PBEsol predicts that Cd4 Mg1 S2 Se3 (R3m, No. 160) has a theoretical E_gap of 0.8 eV.
r2SCAN gives V5W3 (Cmmm) a density ρ of 11.81 g/cm^3, a mean nearest-neighbor separation of 2.629 angstrom, a lattice parameter a of 6.096 angstrom, a b-axis lattice constant of 8.616 angstrom, a unit-cell edge length c of 4.315 angstrom and a mean radius of the first coordination shell around the vanadium site of 2.734 angstrom.
PBEsol predicts that Co1 Ni2 (I4/mmm, No. 139) (-1% biaxial strain in the (001) plane) has a lowest optical phonon frequency at Γ (imaginary shown as negative) of 191.1 cm⁻¹.
PET-OMAD-S (machine-learned potential) gives As1 Cu1 Mg1 (P6₃/mmc, No. 194) a volume of 17 A^3/atom. In the lab, As1 Cu1 Mg1 (P4/nmm) shows a volume of 16.31 Å³/atom (diffraction).
mBJ gives I6 Pb2 Zn1 (C2/m, No. 12) an electron effective mass of 0.69 m₀.
r2SCAN predicts that Au1 Rh1 Zr1 (I4mm, No. 107) has a volume of 18 A^3/atom.
PBEsol gives Ga1 Sn1 Zn5 (P4/mmm, No. 123) a formation energy from the elements of 0.1 eV atom⁻¹.
r2SCAN+rVV10 predicts that Co2 Fe1 Mn1 Ni6 (Pm, No. 6) has a DOS near EF (about ±0.4 eV) of 0.960 states/eV per atom, a spin polarization near the Fermi level of -65.97 %, a largest single-site spin moment (m_max) of 3.366 μB and a ΔH_mix relative to FeCoNi₃ (R3m) and MnCoNi₃ (R3m) of 2.292 meV per atom.
r2SCAN predicts that As2 B3 Bi1 Ga1 Sb1 (Cm, No. 8) has a DOS near EF (about ±0.2 eV) of 0.057 states/eV per atom.
HSEsol gives LuCuSi (P63mc) a lowest optical phonon frequency at Γ (imaginary shown as negative) of 108.0 cm⁻¹.
HSEsol gives Pt1 Te2 (P3̄m1, No. 164) (+2.25% shear strain between [1-100] and [11-20]) a theoretical E_gap of 0.0 eV. Experimentally, Pt1 Te2 (layered 1T, P-3m1) has a band gap of 0.5 eV (monolayer, scanning tunneling spectroscopy).
HSE06 gives Al2 As1 In2 Sb3 (P4̄m2, No. 115) a theoretical minimum direct band gap of 0.859 eV.
HSE06 gives Nb3 Sn2 W1 (Amm2, No. 38) a DOS near EF (about ±0.2 eV) of 0.373 states/eV per atom, a polycrystalline shear modulus in the Voigt-Reuss-Hill approximation of 93.18 GPa, an E_VRH of 239.0 GPa, a Poisson's ratio νH in the Hill approximation of 0.282, a longitudinal wave speed cL in a polycrystal of 5.401 km/s and a polycrystalline shear wave velocity of 2.974 km/s.
r2SCAN gives Al1 Ga1 Li2 Se4 (I4̄, No. 82) a total (electronic + ionic) dielectric constant of 7.
HSE06 gives Ge1 Si7 (I4̄2m, No. 121) a theoretical E_gap of 1.1 eV.
PBEsol gives Ag4 Br1 Cl3 (I4̄2m, No. 121) (-1.5% uniaxial strain along [001]) (remark: without LO-TO splitting) a top zone-centre optical mode of 201 cm⁻¹.
PBEsol predicts that Au2AgAl (R-3m) has a formation energy from the elements of -0.2 eV atom⁻¹.
r2SCAN predicts that Al1 Ta1 W6 (P4/mmm, No. 123) has a formation energy from the elements of 0.0 eV atom⁻¹.
r2SCAN gives Ag3 Co3 S5 Se1 (Cm, No. 8) a volume of 18 A^3/atom.
r2SCAN gives Ag3 La2 Pt1 (Pmm2, No. 25) a DOS near EF (about ±0.4 eV) of 0.652 states/eV per atom and a Γ-point frequency of the computational cell's topmost phonon branch of 166.6 cm⁻¹.
PBEsol gives Ag2 In1 Ta1 (P2/m, No. 10) a Poisson's ratio νH in the Hill approximation of 0.388, a longitudinal wave speed cL in a polycrystal of 3.806 km/s, a polycrystalline shear wave velocity of 1.631 km/s and an elastic-constant Debye temperature TD of 209.1 K.
r2SCAN gives Cl6 Cs1 Cu2 Rh1 (R3̄, No. 148) (at 6 GPa) (remark: without LO-TO splitting) a top zone-centre optical mode of 342 cm⁻¹.
r2SCAN-L predicts that Nb1 Pd1 Zr2 (P4/mmm, No. 123) has a theoretical E_gap of 0.0 eV.
rev-vdW-DF2 predicts that FeNi3Al4 (P4/mmm) (+1.2% biaxial strain in the (100) plane) has a volume of 12 A^3/atom.
r2SCAN predicts that In2ScAsS3 (Cm) (remark: doubtful: two programs disagree under PBEsol) has a density ρ of 3.684 g/cm^3 and a lattice parameter a of 14.07 angstrom.
vdW-DF2 gives SrAu2MgSn (I-4m2) a volume of 27 A^3/atom.
vdW-DF predicts that Mg2Pb4S5Se (Pmm2) has an electron effective mass of 0.28 m₀.
EAM (force field) gives Ni2 Pd1 Pt1 (P4/mmm, No. 123) a lowest optical phonon frequency at Γ (imaginary shown as negative) of 119.7 cm⁻¹.
SOGGA predicts that Ir1 O4 W1 (I4₁md, No. 109) (remark: doubtful) has a formation energy from the elements of -1.3 eV atom⁻¹.
PBEsol gives B1 Na1 O2 (Cc, No. 9) (remark: doubtful) a mh* (harmonic average over directions) of 2.651 m₀.
PBEsol predicts that Cd1 O6 Te1 Ti1 (P312, No. 149) has a formation energy from the elements of -1.8 eV atom⁻¹.
HSE06 gives La1 N1 Ru2 Si2 (I4/mmm, No. 139) a volume of 16 A^3/atom.